Simulation summary

## hexagonal HoCuAl [P-62m, no. 189]
r2SCAN results
formation energy: -0.51 eV/atom

## Na2CdGe2Se6 [Cc]
r2SCAN+rVV10 results
formation energy: -0.71 eV/atom

## Ba3ScSb3 [P21/c]
r2SCAN+rVV10 results
formation energy: -1.27 eV/atom

## monoclinic HfSi2O6 [C2/c, no. 15]
r2SCAN+rVV10 results
formation energy: -3.29 eV/atom

## orthorhombic ordered ScSe0.75S0.25 [Cmmm, no. 65]
r2SCAN+rVV10 results
formation energy: -1.92 eV/atom

## rhombohedral Co4Ga3Pb [R-3m, no. 166]
r2SCAN results
formation energy: 0.10 eV/atom

## Ag2CdSiS4 [Pc]
r2SCAN results
formation energy: -0.58 eV/atom

## tetragonal Ca5Sn3O [I4/mcm, no. 140]
r2SCAN results
formation energy: -1.25 eV/atom

## cubic WTc2Si [Fm-3m, no. 225]
r2SCAN results
formation energy: -0.32 eV/atom

## CaY5In3 [P63/mcm]
r2SCAN results
formation energy: -0.50 eV/atom

## rhombohedral Y3ZrO6 [R-3, no. 148]
r2SCAN results
formation energy: -3.68 eV/atom

## grossite (CaAl4O7)
HSE06 results
formation energy: -3.17 eV/atom
experiment: formation enthalpy = -4007 kJ/mol, or -3.461 eV/atom (298 K, alkali borate solution calorimetry at 1063 K)

## monoclinic Na2UTe2O10 [C2/m, no. 12]
r2SCAN+rVV10 results
formation energy: -1.91 eV/atom

## tetragonal Zn2GeTe4 [I-4, no. 82]
r2SCAN+rVV10 results
formation energy: -0.31 eV/atom

## monoclinic YSb3O9 [P2_1/m, no. 11]
r2SCAN results
formation energy: -1.99 eV/atom

## MnFeO(BO3) [Pnma]
r2SCAN+U results
formation energy: -2.17 eV/atom

## tetragonal Fe2WO6 [P4_2/mnm, no. 136]
HSE06 results
formation energy: -1.89 eV/atom

## rhombohedral ordered Bi2Te1.5S1.5 [R-3m, no. 166]
r2SCAN+rVV10 results
formation energy: -0.35 eV/atom

## orthorhombic RhNb15N16 [Fmm2, no. 42], no spin
r2SCAN results
formation energy: -1.18 eV/atom

## tetragonal Fe13Ag3 [P4/mmm, no. 123]
r2SCAN results
formation energy: 0.26 eV/atom

## tetragonal SrTi2Nb2O6 [P4/mmm, no. 123]
r2SCAN results
formation energy: -2.88 eV/atom

## cubic MnNi7 [Fm-3m, no. 225]
r2SCAN+rVV10 results
formation energy: -0.09 eV/atom

## monoclinic PbCu16Zn7Si8S32 [Cm, no. 8]
r2SCANh results
formation energy: -0.70 eV/atom

## Zr2TcRu [Fm-3m]
r2SCAN results
formation energy: -0.59 eV/atom